{"formula": "ErPtSb", "sg": "F4̄3m", "xc": "DFT (PBEsol)", "net magnetic moment [μB per atom]": 0.92}
{"formula": "Ba₂GdTaO₆", "sg": "Fm3̄m", "xc": "PBEsol+SOC", "net magnetic moment [μB per atom]": 0.70}
{"formula": "D019 Ni₃In", "xc": "WC", "net magnetic moment [μB per atom]": 0.11}
{"formula": "Mg2Co3In", "sg": "Cmmm", "xc": "PBEsol+SOC", "net magnetic moment [μB per atom]": 0.12}
{"formula": "WReSe₃Te", "sg": "P3m1", "xc": "optB86b-vdW", "net magnetic moment [μB per atom]": 0.02}
{"formula": "V₃GaO₆", "sg": "R3", "case": "on the lattice of ScV3O6", "xc": "DFT (LDA)", "net magnetic moment [μB per atom]": 0.60}
{"formula": "B19 TiAu", "sg": "Pmma", "case": "+1.5% biaxial strain in the (001) plane, other dimensions held", "xc": "hybrid DFT (HSE06)", "net magnetic moment [μB per atom]": 0.66}
{"formula": "RuNi₇", "sg": "Fm3̄m", "xc": "WC", "net magnetic moment [μB per atom]": 0.59}
{"formula": "Sm2SbO2", "sg": "I4/mmm", "xc": "MS1", "net magnetic moment [μB per atom]": 2.04}
{"formula": "Mg₂Mn₃O₈", "sg": "P6₃mc", "xc": "HISS", "net magnetic moment [μB per atom]": 0.69}
{"formula": "La₂MnZnN", "sg": "P4/mmm", "xc": "AM05", "net magnetic moment [μB per atom]": 0.00}
{"formula": "TiNi₃", "sg": "Pm3̄m", "case": "on the lattice of TiRh3", "xc": "GAM", "net magnetic moment [μB per atom]": 0.00}
{"formula": "PrAlO3", "sg": "R-3c", "xc": "hybrid DFT (HSE06)", "net magnetic moment [μB per atom]": 0.40}
{"formula": "CaIrMnSi₂", "sg": "I4̄m2", "xc": "PBEsol+SOC", "net magnetic moment [μB per atom]": 0.50}
{"formula": "WHfVO₆", "sg": "P312", "xc": "DFT (r2SCAN)", "remark": "not the ground state", "net magnetic moment [μB per atom]": 0.33}
{"formula": "Mn2CoSn", "sg": "F-43m", "case": "+1% biaxial strain in the (111) plane", "xc": "AM05", "remark": "doubtful: the run may have ended in a false, metastable or unconverged electronic or spin state", "net magnetic moment [μB per atom]": 1.98, "observed": "unstrained Mn2CoSn (F-43m): saturation moment per atom 0.745 μB (polycrystal, 5 K, SQUID)"}